First-principles data

compound	space group	system	functional	remark	result	experiment
WC-type tungsten mononitride	-	-	MACE-MPA-0 (machine-learned potential)	-	second-order elastic constant C44 190.2 GPa; Poisson's ratio (Voigt–Reuss–Hill average) 0.312; polycrystalline P-wave velocity 6.864 km/s; transverse wave speed cT in a polycrystalline solid 3.585 km/s; elastic Debye temperature θD 557.3 K	-
PbAg2O2	I41/amd	-	MACE-MPA-0 (machine-learned potential)	-	average volume per atom 17.6 A^3/atom	PbAg2O2 (C2/c): volume 17.30 Å³/atom (diffraction)
TiRu3O8	C2/m	-	GFN1-xTB (tight binding)	-	lowest optical phonon frequency at Γ (imaginary shown as negative) -128.8 cm^-1	-
GaAlBN3	P3m1	pressure: 6 GPa	DFT-PBE	-	average volume per atom 9.2 A^3/atom	-
AuTeI	P21/c	-	PBE+D3(BJ)	-	E_f -0.22 eV atom⁻¹	-
HfGeN2	P4/mmm	-	DFT-PBEsol	doubtful: it includes the strain energy of another functional's geometry	E_f -0.68 eV atom⁻¹	-
ordered SnS1.25Se0.75	Cm	-3% biaxial (001) strain at constant perpendicular cell length	DFT (LDA)	-	calculated minimum direct energy gap 0.268 eV	unstrained SnS1.25Se0.75 (alloy, P-3m1): optical gap 1.71 eV (300 K, piezoreflectance)
Tl2CrMnCl6	P4/mmm	-1% uniaxial strain parallel to [100]	PET-OMat-S (machine-learned potential)	-	average volume per atom 25.3 A^3/atom	-